Computed values

Crystal & Space group & Theory & Remark & Result & measured \\
\hline
rhombohedral B6 Ba2 Ca1 O12 & R$\bar{3}$c & HSE06 & - & calculated E$_g$ 6.77 eV & B6 Ba2 Ca1 O12 (R-3): optical gap = 6.97 eV (single crystal, UV transmission cutoff) \\
NaAc2PaSe6 & R3 & r2SCAN+rVV10 & - & occupation n_6d per Ac atom 1.7; occupation n_5f per Ac atom 0.4; actinium 5f band centre (filled states only, valence band top at zero) -2.24 eV; occupation n_6d per Pa atom 2.7; occupation n_5f per Pa atom 1.7; protactinium 5f band centre (filled states only, valence band top at zero) -0.69 eV & - \\
orthorhombic V$_{11}$Rh intermetallic & Immm & r2SCAN & - & average atomic basin volume of vanadium from Bader analysis 12.6 Å^3; average atomic basin volume of rhodium from Bader analysis 20.2 Å^3 & - \\
monoclinic sodium samarium terbium sulfide Na$_3$SmTb$_2$S$_6$ & C2/m & r2SCAN & - & electron DOS mass m$_{de}$ 1.4 m_0; 300 K effective density of conduction-band states N$_C$ 4e+19 per cm³; gap to the next-higher conduction band 0.41 eV; effective mass (holes) 1.2 m_0; m$_{dh}$* 2.5 m_0; valence-band effective DOS at room temperature 9.8e+19 per cm³ & - \\
monoclinic Cl6 Ga1 Sb1 & P2$_1$/c & r2SCAN+rVV10 & - & cell volume per atom 28.1 Å^3/atom & volume = 29.48 Å³/atom (diffraction) \\
CuCrF6 & R-3 & r2SCAN+U & - & shear modulus G 49.1 GPa; elastic modulus (E) 114 GPa; Poisson coefficient 0.16; theoretical density 4.31 g cm⁻³; incompressibility K 51.9 GPa; universal anisotropy factor A$_U$ 2.3 & - \\
orthorhombic lanthanum chromium oxide La$_2$Cr$_3$O$_{12}$ & Fddd & r2SCAN & - & electric field gradient V$_{zz}$ at La 4.62 ×10²¹ V/m²; quadrupole asymmetry parameter for lanthanum 0.72; La NQCC (absolute value) 23.0 MHz; highest La NQR frequency 4.66 MHz & - \\
triclinic C$_6$H$_{12}$MnN$_8$O$_4$ & P$\bar{1}$ & HSE06 & - & calculated E$_g$ 2.10 eV & - \\
monoclinic Cs1 F1 S1 Tl2 & P2$_1$/m & r2SCAN with spin–orbit coupling & - & valence-band spin splitting Δ$_v$ 0.00 meV; valence-band spin-splitting coefficient α 0.00 eV Å; conduction-electron spin splitting 0.00 meV; conduction-band spin-splitting coefficient α 0.00 eV Å & - \\
K6O3Cl & P21/m & HSE06 & - & calculated E$_g$ 0.11 eV & - \\
monoclinic lithium hafnium selenide Li$_2$HfSe$_3$ & C2/m & HSE06 & - & calculated minimum direct band gap 2.11 eV; calculated electronic band gap E$_g$ with SOC included 1.85 eV; calculated spin-orbit-corrected direct band-gap energy 2.09 eV & - \\
tetragonal Li$_3$Au$_4$Al intermetallic & I4/mmm & r2SCAN & - & D(E$_F$) 0.24 per eV per atom & - \\
tetragonal lanthanum telluride La$_2$Te & I4/mmm & r2SCAN+rVV10 & - & occupation n_5p per Te atom 4.2; E$_F$-referenced center of mass of the occupied Te 5p partial DOS -4.06 eV & - \\
orthorhombic Sc$_6$MgRu$_5$ intermetallic & Immm & r2SCAN & - & average interband ε₂ between 800 and 2500 nm 36 & - \\
triclinic sodium copper hafnium chloride NaCu$_2$HfCl$_8$ & P$\bar{1}$ & HSE06 & - & magnitude of the largest Cu magnetic moment within atomic spheres 0.36 μ_B & - \\
monoclinic Ca$_2$PtGa intermetallic & P2$_1$/m & r2SCAN & metallic, and in good metals electrons carry most of the heat & K/G 2.64; longitudinal wave velocity 3.61 km s⁻¹; transverse sound velocity 1.81 km s⁻¹; mean sound velocity v$_m$ 2.03 km s⁻¹; θ$_D$ 207 K; κ$_{min}$ 0.47 W/(m·K) & - \\
Ba3Zn2Sb4 & C2/m & r2SCAN+rVV10 & - & cell volume per atom 31.8 Å^3/atom & - \\
tetragonal lanthanum europium silicide La$_2$EuSi$_2$ & P4/mbm & r2SCAN & - & cell volume per atom 28.2 Å^3/atom & - \\
zincospiroffite (Zn$_2$Te$_3$O$_8$) & - & r2SCAN & - & compression modulus 47 GPa & - \\
tetragonal platinum (Pt) & I4/mmm & r2SCAN & - & E$_f$ 0.00 eV atom⁻¹ & - \\
orthorhombic Sr$_2$GaSn intermetallic & Amm2 & r2SCAN & - & nearest-neighbour Ga–Sn distance 2.81 angstrom; nearest-neighbour Sr–Ga distance 3.41 angstrom; nearest-neighbour Sr–Sn distance 3.42 angstrom & - \\
orthorhombic lanthanum zinc aluminum silicide LaZn$_2$AlSi & Imm2 & r2SCAN & - & D(E$_F$) 0.24 per eV per atom & - \\
Au2Ga13 & P-1 & r2SCAN & - & Au-5d N(E$_F$) per eV per Au atom 0.075; Ga-4s N(E$_F$) per eV per Ga atom 0.081; Ga-4p N(E$_F$) per eV per Ga atom 0.29 & - \\
rhombohedral Br6 Ge1 K2 Zn1 & R3 & r2SCAN+rVV10 & - & mean atoms-in-molecules (AIM) charge on K 0.86 e; mean atoms-in-molecules (AIM) charge on Zn 1.01 e; mean atoms-in-molecules (AIM) charge on Ge 0.98 e; mean atoms-in-molecules (AIM) charge on Br -0.62 e & - \\
orthorhombic TiNiSi & Pnma & r2SCAN & - & elastic stiffness constant C$_{11}$ 310 GPa; elastic stiffness constant C$_{12}$ 127 GPa; elastic stiffness constant C$_{13}$ 102 GPa; elastic stiffness constant C$_{22}$ 292 GPa; elastic stiffness constant C$_{23}$ 136 GPa; elastic stiffness constant C$_{33}$ 349 GPa & - \\
tetragonal lanthanum palladium platinum germanide LaPd$_2$PtGe & I4mm & r2SCAN & - & La-5d N(E$_F$) per eV per La atom 0.57; La-4f N(E$_F$) per eV per La atom 0.090; Pd-4d N(E$_F$) per eV per Pd atom 0.27; Pt-5d N(E$_F$) per eV per Pt atom 0.23; Ge-4s N(E$_F$) per eV per Ge atom 0.048; Ge-4p N(E$_F$) per eV per Ge atom 0.52 & - \\
rhombohedral Ge1 La8 S4 Se3 & R$\bar{3}$m & r2SCAN+rVV10 & - & plasma energy ħω_p 3.18 eV; Fermi-surface rms average of v$_F$ 4.91 ×10⁵ m/s; bulk resistivity × electron mean free path 25.5 ×10⁻¹⁶ Ω m²; lowest Drude plasma frequency 2.98 eV; maximum plasma frequency 3.27 eV; figure of merit ρλ along the optimal transport axis 24.2 ×10⁻¹⁶ Ω m² & - \\
monoclinic C$_8$H$_{10}$N$_8$O$_4$Zn$_2$ & C2/c & r2SCAN+rVV10 & - & electric field gradient V$_{zz}$ at Zn 3.49 ×10²¹ V/m²; quadrupole asymmetry parameter for zinc 0.73; Zn NQCC (absolute value) 10.3 MHz; highest Zn NQR frequency 2.85 MHz & - \\
K3CeY2Se6 & C2/m & r2SCAN+rVV10 & - & elastic stiffness constant C$_{44}$ 26.7 GPa; elastic stiffness constant C$_{55}$ 26.6 GPa; elastic stiffness constant C$_{66}$ 29.8 GPa; elastic stiffness constant C$_{15}$ -9.9 GPa; elastic stiffness constant C$_{25}$ 9.8 GPa; elastic stiffness constant C$_{35}$ 0.0 GPa & - \\
triclinic ordered Sr$_2$In$_{0.5}$Ga$_{0.5}$ & P$\bar{1}$ & r2SCAN & - & Sr-4d N(E$_F$) per eV per Sr atom 0.32; In-5s N(E$_F$) per eV per In atom 0.012; In-5p N(E$_F$) per eV per In atom 0.62; Ga-4s N(E$_F$) per eV per Ga atom 0.008; Ga-4p N(E$_F$) per eV per Ga atom 0.46 & - \\
tetragonal Mg$_2$Ag$_9$Sn intermetallic & P4/mmm & r2SCAN & - & average atomic basin volume of magnesium from Bader analysis 6.2 Å^3; average atomic basin volume of silver from Bader analysis 20.2 Å^3; average atomic basin volume of tin from Bader analysis 20.6 Å^3 & - \\
orthorhombic Ta$_4$NbRh intermetallic & Cmmm & r2SCAN & metallic, and in good metals electrons carry most of the heat & electronic part of the thermal conductivity at room temperature derived from the electrical resistivity via the W–F law 57 W/(m·K); K/G 2.44; longitudinal wave velocity 4.79 km s⁻¹; transverse sound velocity 2.46 km s⁻¹; mean sound velocity v$_m$ 2.76 km s⁻¹; θ$_D$ 319 K; κ$_{min}$ 0.81 W/(m·K) & - \\